DFT results

At the LDA level, rhombohedral Be3GaMn2 (R-3m, #166) shows a volume of 9.3 Å³/atom.
According to r²SCAN, rhombohedral Mn2O8V3 (R-3m, #166) has a volume of 11.1 Å³/atom.
At the GGA-PBE level, orthorhombic CuNbS6W2 (Amm2, #38) shows a volume of 20.1 Å³/atom.
In the lab, BaF4Zn (Cmc21) shows a volume of 14.83 Å³/atom (150 K, diffraction). According to HSE, tetragonal BaF4Zn (I-42m, #121) has a volume of 17.9 Å³/atom.
According to GGA-PBE, GaTa4P4Te4 (F-43m) has a volume of 26.3 Å³/atom.
At the r²SCAN+U level, orthorhombic Cl4GeV (I212121, #24) shows a volume of 26.3 Å³/atom.
At the r²SCAN level, Fe2Ir2H (I4/mmm) shows a volume of 11.2 Å³/atom.
According to r²SCAN, hexagonal BNbRe (P-62m, #189) has a volume of 12.5 Å³/atom.